Calculated properties

When Heusler TiRu2Al (space group Fm-3m) is calculated with PBE, the volume is 14.1 Å³ per atom.
We ran PBEsol on orthorhombic SnSiO4 (space group Cmmm) and found that its volume is 10.0 Å³ per atom.
When stannite copper manganese tin selenide is calculated with PBEsol, the volume is 22.9 Å³ per atom.
When orthorhombic cesium telluride Cs2Te3 (space group Cmc21) is calculated with PBE, the volume is 47.4 Å³ per atom.
We ran PBE on rhombohedral ruthenium cobalt nickel silicide RuCo2Ni2Si10 (space group R-3m) and found that its volume is 13.4 Å³ per atom.
When tetragonal hafnium niobium oxide Hf3NbO8 (space group I-42m) is calculated with SevenNet-l3i5 (machine-learned potential), the volume is 11.4 Å³ per atom.
We ran MACE-MPA-0 (machine-learned potential) on LiSbTe2 (space group Pmma) and found that its volume is 28.8 Å³ per atom.
When monoclinic NaSbBr2Cl2 (space group Pm) is calculated with PBE+D3(BJ), the volume is 29.6 Å³ per atom.
When 10H-silicon carbide (space group P3m1) is calculated with PBEsol, the volume is 10.3 Å³ per atom. Experiment gives it a volume of 10.34 Å³/atom (diffraction).
We ran PBEsol on hexagonal lanthanum oxide ((0001) plane strained biaxially by +1.5%) and found that its volume is 16.1 Å³ per atom. Experiment gives unstrained La2O3 (Ia-3) a volume of 18.62 Å³/atom (diffraction).
When orthorhombic CuCl2 (copper(II) chloride) (space group Pnnm) ((010) plane strained biaxially by -1%) is calculated with rev-vdW-DF2, the volume is 22.4 Å³ per atom. In experiments on unstrained CuCl2 (C2/m), the volume is 21.92 Å³/atom (diffraction).
When KCo2SbAs (space group I4mm) (-0.75% uniaxial strain along [001]) is calculated with PET-OMat-S (machine-learned potential), the volume is 21.5 Å³ per atom.
When cubic magnesium manganese selenide MgMn2Se4 (space group Fd-3m) (spins antiparallel between neighbouring (001) planes) is calculated with LDA, the volume is 19.9 Å³ per atom.
We ran PBEsol on AgCuAl (space group I4mm) and found that its volume is 14.1 Å³ per atom.
We ran PET-MAD-S 1.6 (machine-learned potential) on tetragonal MoCSi (space group I4mm) ((001) plane strained biaxially by +3%) and found that its volume is 12.9 Å³ per atom.
We ran r2SCAN on AlTaO4 (space group C2/m) (-2.25% uniaxial strain along [010]) and found that its volume is 11.7 Å³ per atom. As measured, unstrained AlTaO4 (C2/m) has a volume of 11.73 Å³/atom (diffraction).
We ran PBE+D3(BJ) on InAlSb2 (space group P-4m2) (+0.5% uniaxial strain along [100]) and found that its volume is 32.3 Å³ per atom.
When hexagonal strontium manganese tungsten oxide Sr3Mn2WO9 (space group P63mc) is calculated with PBE+U, the volume is 13.4 Å³ per atom.
We ran CHGNet 0.3.0 (machine-learned potential) on trigonal Ge5Si3 (space group P3m1) and found that its volume is 22.5 Å³ per atom.
We ran PBE+D3 on hexagonal indium gallium aluminum oxide In2GaAlO6 (space group P-6m2) and found that its volume is 11.6 Å³ per atom.
We ran PBE on FeNiB2 (space group Pmn21) (+1.2% biaxial strain in the (001) plane) and found that its volume is 8.0 Å³ per atom.
We ran PBE on Ga3PAs2 (space group P3m1) and found that its volume is 22.9 Å³ per atom.
When trigonal Mg2GeO4 (magnesium orthogermanate) (space group P-3m1) (-1.6% uniaxial strain parallel to [11-20]) is calculated with PBE, the volume is 11.3 Å³ per atom. In experiments on unstrained Mg2GeO4 (Fd-3m), the volume is 10.01 Å³/atom (diffraction).
When rhombohedral tungsten titanium carbide WTi3C4 (space group R-3m) ((0001) plane strained biaxially by +1%) is calculated with GFN1-xTB (tight binding), the volume is 9.7 Å³ per atom.